{"formula": "FeAuF6", "sg": "R-3", "case": "+0.8% biaxial strain in the (10-10) plane", "xc": "N12-SX", "calculated Eg [eV]": 2.4}
{"formula": "HfPtNiGa", "sg": "P-6m2", "xc": "r2SCAN", "resistivity ρ at 300 K [micro-ohm cm]": 24}
{"formula": "beta-W-type Nb3In", "xc": "PBEsol", "electronic density of states near the Fermi level (within about 0.2 eV) [states/eV per atom]": 1.561}
{"formula": "Zr2AgAuZn2", "sg": "P-6m2", "xc": "SOGGA", "formation energy from the elements [eV per atom]": -0.4}
{"formula": "CdI2-type HfSe2", "xc": "rev-vdW-DF2", "volume [Å³ per atom]": 25}
{"formula": "Fr6H2BrCl3", "sg": "Cm", "case": "+3% biaxial strain in the (100) plane, other dimensions held", "xc": "HSE06", "calculated minimum direct band gap [eV]": 3.482}
{"formula": "BaPb2SnTe4", "sg": "P4/mmm", "xc": "r2SCAN", "electron band mass [m_0]": 0.16}
{"formula": "SrHfV2O8", "sg": "C2/m", "xc": "PET-OMat-S (machine-learned potential)", "lowest zone-centre optic mode frequency (negative when imaginary) [cm^-1]": 51.88}
{"formula": "Ti2Ga", "sg": "P63/mmc", "xc": "PBEsol", "bulk modulus B0 [GPa]": 131}
{"formula": "delta-TiN", "case": "biaxial ε∥ = +2%, (111) plane", "xc": "HSE06", "lowest zone-centre optic mode frequency (negative when imaginary) [cm^-1]": 513.4}
{"formula": "ReWSe3Te", "sg": "P3m1", "xc": "LDA", "volume [Å³ per atom]": 20}
{"formula": "Ca2RuZn3", "sg": "R-3m", "xc": "PBEsol", "bulk modulus B0 [GPa]": 78}
{"formula": "RbBrF2", "sg": "R-3m", "xc": "DD-RSH-CAM", "calculated Eg [eV]": 8.0}
{"formula": "ScInGaN3", "sg": "P3m1", "case": "pressure: 12 GPa", "xc": "HSE06", "calculated minimum direct band gap [eV]": 3.284}
{"formula": "MgCaZn3Te5", "sg": "Imm2", "xc": "PBEsol", "volume [Å³ per atom]": 32}
{"formula": "pseudobrookite Ga2TiO5", "xc": "HSE06", "calculated minimum direct band gap [eV]": 4.725}
{"formula": "BAl2N3", "sg": "Cc", "case": "-2% biaxial strain in the (100) plane", "xc": "r2SCAN", "distance from nitrogen to the furthest atom in its first coordination sphere [angstrom]": 1.909, "(100) out-of-plane strain [%]": 0.667}
{"formula": "Ga5PN3Sb", "sg": "Imm2", "xc": "r2SCAN", "lowest zone-centre optic mode frequency (negative when imaginary) [cm^-1]": 38.84}
{"formula": "Hf2Ge", "sg": "I4/mcm", "case": "under uniaxial strain of +1% in the [110] direction", "xc": "r2SCAN", "mean lateral strain ε_lat [%]": -0.228}
{"formula": "AlGa3Se6", "sg": "Cm", "xc": "r²SCAN+SOC", "excess enthalpy over a mechanical mixture of I41md Ga2Se3 and I41md Al2Se3 [meV per atom]": 1.497}
{"formula": "Cs2CaCd2Se4", "sg": "C2/m", "case": "biaxial ε∥ = -2%, (010) plane", "xc": "PET-OMAD-S (machine-learned potential)", "E_strain [meV per atom]": 3.604, "average in-plane normal stress (+ tensile, − compressive) [GPa]": -0.954}
{"formula": "Ca4PbTe5", "sg": "I4/mmm", "xc": "r²SCAN+SOC", "remark": "doubtful: it includes the strain energy of another functional's geometry", "formation energy from the elements [eV per atom]": -1.6}
{"formula": "RbLiCd3O4", "sg": "Cm", "xc": "HSE06", "lattice parameter along the a axis [angstrom]": 12.02, "b [angstrom]": 3.681, "lattice constant c [angstrom]": 8.703, "volumetric mass density [g/cm³]": 5.841, "average distance from each atom to its closest neighbor [angstrom]": 2.180, "conventional-cell β [degrees]": 133.2}
{"formula": "NbNi3", "sg": "Pmmn", "case": "under uniaxial strain of -1% in the [010] direction", "xc": "r2SCAN", "remark": "without LO-TO splitting", "top zone-centre optical mode [cm^-1]": 272}
{"formula": "CuAl4", "sg": "R-3m", "xc": "PBEsol+SOC", "electronic density of states near the Fermi level (within about 0.2 eV) [states/eV per atom]": 0.368}
{"formula": "HgAlSBr", "sg": "P3m1", "xc": "r²SCAN+D3(BJ)", "harmonic mean of the directional hole effective masses [m_0]": 0.618}
{"formula": "Li5Br4F", "sg": "R-3m", "xc": "HSE06", "lowest zone-centre optic mode frequency (negative when imaginary) [cm^-1]": -190.4}
{"formula": "NaYAs2O7", "sg": "C2", "xc": "HSE06", "calculated Eg [eV]": 5.8}
{"formula": "MoCo2NiAl2", "sg": "I4mm", "xc": "optPBE-vdW", "electronic density of states near the Fermi level (within about 0.4 eV) [states/eV per atom]": 0.713, "spin polarization near EF [%]": 3.96, "largest on-site spin moment [μ_B]": 0.553, "excess enthalpy over a mechanical mixture of P4/mmm MoNi3Al2 and P4/mmm MoCo3Al2 [meV per atom]": 12.38}
{"formula": "CaPtGe", "sg": "Imm2", "case": "pressure: 3 GPa", "xc": "SevenNet-0 (machine-learned potential)", "volume [Å³ per atom]": 20, "observed": "CaPtGe (Pnma) at ambient pressure: volume 19.59 Å³/atom (diffraction)"}
{"formula": "AgNO3", "sg": "P21212", "xc": "PBEsol+D3(BJ)", "volume [Å³ per atom]": 13, "observed": "AgNO3 (Pbca): volume 12.97 Å³/atom (diffraction)"}
{"formula": "CaYPt2", "sg": "Amm2", "xc": "r²SCAN+rVV10", "remark": "doubtful: it includes the strain energy of another functional's geometry", "formation energy from the elements [eV per atom]": -1.1}